Computed values

In3BP4 (Pmmm) was studied in PBEsol, where its volume equals 18.9 Å^3/atom.
Within PBE, Zr$_3$Si$_3$N$_8$ (R$\bar{3}$m) is found to have a volume of 11.1 Å^3/atom.
Within SCAN, B2 cobalt aluminide (Pm$\bar{3}$m) is found to have a volume of 11.2 Å^3/atom.
SiSn (P63mc) was studied in GFN1-xTB (tight binding), where its volume equals 27.5 Å^3/atom.
Ge$_9$SnSi$_2$ (Cm) was studied in PET-OMat-S (machine-learned potential), where its volume equals 24.2 Å^3/atom.
InAlO$_3$ (R32) ((10$\bar{1}$0) biaxial strain, ε = -2.4%) was studied in MACE-MPA-0+D3(BJ) (machine-learned potential), where its volume equals 10.4 Å^3/atom.
VSi$_5$C$_6$ (P$\bar{4}$m2) (pressurized to 5 GPa) was studied in GFN1-xTB (tight binding), where its volume equals 10.9 Å^3/atom.
Within r²SCAN, SnSi4C5 (Imm2) is found to have a volume of 11.3 Å^3/atom.
Mn$_2$Co$_6$As$_2$P (Pmmn) was studied in PBE, where its volume equals 12.0 Å^3/atom.
Within PET-MAD-S 1.6 (machine-learned potential), Al$_2$Ga$_2$PSb$_3$ (Amm2) (pressurized to 0.5 GPa) is found to have a volume of 26.6 Å^3/atom.
Within PBE, rhombohedral Ni3Se2 (R32) (-1% biaxial strain in the (0001) plane) is found to have a volume of 15.1 Å^3/atom. Experiment gives unstrained Ni3Se2 (R32) a volume of 15.22 Å³/atom (diffraction).
Within SevenNet-0 (machine-learned potential), TaNbO5 (Pmn21) (-3% biaxial strain in the (001) plane) is found to have a volume of 13.9 Å^3/atom.
Within vdW-DF, Cu$_2$In (Amm2) is found to have a volume of 17.2 Å^3/atom.
Within revPBE, La$_2$AuGe$_3$Si$_3$ (Amm2) is found to have a volume of 22.5 Å^3/atom.
Within SevenNet-0 (machine-learned potential), In2BAl3N6 (Cm) is found to have a volume of 11.5 Å^3/atom.
Within PBEsol, Ba$_2$ZrRuO$_6$ (P4/mmm) is found to have a volume of 13.6 Å^3/atom.
TiPdGe (P-62m) (-1% uniaxial strain along [11-20]) was studied in CHGNet 0.3.0 (machine-learned potential), where its volume equals 15.9 Å^3/atom. Experiment gives unstrained TiPdGe (P-62m) a volume of 15.52 Å³/atom (293 K, diffraction).
SiC (P-6m2) was studied in GFN1-xTB (tight binding), where its volume equals 11.7 Å^3/atom. Experiment gives SiC (R3m) a volume of 10.33 Å³/atom (diffraction).
Within SevenNet-l3i5+D3(BJ) (machine-learned potential), Sr2HfSnO6 (P4/mcc) is found to have a volume of 13.6 Å^3/atom.
Within PET-OMat-S (machine-learned potential), O3-NaScO2 (R-3m) is found to have a volume of 12.0 Å^3/atom. Experimentally, it has a volume of 11.77 Å³/atom (diffraction).
Within PET-MAD-S 1.6 (machine-learned potential), V$_4$C (Pm$\bar{3}$m) is found to have a volume of 12.4 Å^3/atom.
Within PBE, PbSc$_2$B$_2$O$_7$ (R32) is found to have a volume of 17.2 Å^3/atom.
Al4P3As (Cm) (+2.4% biaxial strain in the (001) plane) was studied in MACE-MPA-0 (machine-learned potential), where its volume equals 21.8 Å^3/atom.
Within PET-OMAD-S (machine-learned potential), W5MoN6 (Pmm2) is found to have a volume of 10.1 Å^3/atom.
Within PBE, CePb2TaO6 (R3) (remark: doubtful) is found to have a volume of 16.4 Å^3/atom.
germanium was studied in PBE+D2, where its volume equals 22.4 Å^3/atom. In the lab, it shows a volume of 22.63 Å³/atom (298 K, diffraction).
Within PET-MAD-S 1.6 (machine-learned potential), ordered In$_{0.75}$Ga$_{0.25}$P (P$\bar{4}$3m) (uniaxial strain ∥ [111]: -3%) is found to have a volume of 23.8 Å^3/atom.
Within PET-OMat-S (machine-learned potential), Pb4C3Ge (P-4m2) (at 6 GPa) is found to have a volume of 20.7 Å^3/atom.
Within SevenNet-l3i5 (machine-learned potential), Ba$_2$SnTiO$_6$ (P4/mmm) is found to have a volume of 13.9 Å^3/atom.
AlV (P$\bar{6}$m2) ((0001) biaxial strain, ε = -0.75%) was studied in PBEsol, where its volume equals 14.0 Å^3/atom.
Within PET-OMAD-S (machine-learned potential), YPt$_2$Ga$_2$ (I4/mmm) ((110) biaxial strain, ε = -3%) is found to have a volume of 17.6 Å^3/atom.
Within PBEsol, NaLiB$_2$F$_8$ (Amm2) is found to have a volume of 11.4 Å^3/atom.